DFT results

| Crystal | Space group | Case | Theory | Remark | Top optical phonon [cm⁻¹] | experimental value |
|---|---|---|---|---|---|---|
| TaZnB4 | Pmmm | - | MACE-MPA-0 (machine-learned potential) | doubtful: it relaxed to a cell whose proportions differ from the given one's by over 8%; without LO-TO splitting | 828 | - |
| ScInN2 | P4/mmm, #123 | -1.5% uniaxial strain along [001] | PET-OMat-S+D3(BJ) (machine-learned potential) | without LO-TO splitting | 553 | - |
| Cd3SiO | Pm-3m, #221 | - | PBE | without LO-TO splitting | 315 | - |
| ZrTiO4 | P-4m2 | at 12 GPa | PET-MAD-S 1.6 (machine-learned potential) | without LO-TO splitting | 726 | ZrTiO4 (alloy, Pbcn) at ambient pressure: highest zone-centre phonon 799 cm⁻¹ (Raman spectroscopy) |
| NiTi2 | Fm-3m | on the lattice of NiCu2 | SevenNet-l3i5 (machine-learned potential) | without LO-TO splitting | 315 | - |
| delta-TiN | - | +0.75% biaxial strain in the (001) plane | r2SCAN+rVV10 | without LO-TO splitting | 540 | - |
| WMoS4 | - | two-dimensional crystal, +1% uniaxial strain in its plane, at right angles to a shortest lattice vector | Stillinger-Weber (force field) | without LO-TO splitting | 498 | - |
| CaSO4 | F-43m, #216 | - | MACE-MPA-0 (machine-learned potential) | without LO-TO splitting | 1056 | CaSO4 (Cmcm): highest zone-centre phonon 1160 cm⁻¹ (Raman) |
| TiSiN2O | Cc, #9 | +1% uniaxial strain along [001], other dimensions held | SevenNet-0 (machine-learned potential) | without LO-TO splitting | 895 | - |
| Sc3Al2N5 | Immm, #71 | - | PBEsol | without LO-TO splitting | 705 | - |
| SrSnTi2O6 | P4/mmm, #123 | - | PBEsol | without LO-TO splitting | 730 | - |
| ErAuAl | F-43m, #216 | - | PBE | without LO-TO splitting | 174 | - |
| SnZnTe2 | - | two-dimensional crystal | PET-MAD-S 1.6 (machine-learned potential) | without LO-TO splitting | 211 | - |
| Au2BC2 | I4/mmm, #139 | - | SevenNet-l3i5 (machine-learned potential) | without LO-TO splitting | 1368 | - |
| C15 ZrMo2 | Fd-3m | -0.8% biaxial strain in the (001) plane | PBEsol | without LO-TO splitting | 338 | - |
| ScGaAl2N4 | Pm, #6 | - | PET-MAD-S 1.6 (machine-learned potential) | without LO-TO splitting | 743 | - |
| perovskite BaZrS3 | Pnma, #62 | +1% biaxial strain in the (100) plane | r2SCAN | without LO-TO splitting | 367 | - |
| Th3Ge2 | P4/mbm, #127 | -0.75% biaxial strain in the (001) plane | PET-OMat-S (machine-learned potential) | without LO-TO splitting | 180 | - |
| orthorhombic MgGeN2 | - | - | PBE | without LO-TO splitting | 746 | - |
| In2Ga3As3P2 | R3m, #160 | - | PET-OMat-S (machine-learned potential) | without LO-TO splitting | 342 | - |
| AlSb | R-3m | at 8 GPa | r2SCAN | without LO-TO splitting | 234 | AlSb (F-43m) at ambient pressure: highest zone-centre phonon 319 cm⁻¹ (infrared reststrahlen reflectivity) |
| NbSe2 | - | sheet, -1.5% biaxial strain in its plane | LDA | without LO-TO splitting | 304 | - |
| Co6PdNi | Pm, #6 | - | PET-OMat-S (machine-learned potential) | without LO-TO splitting | 283 | - |
| Li2CuSb | F-43m, #216 | +2% biaxial strain in the (001) plane, other dimensions held | revPBE | without LO-TO splitting | 326 | - |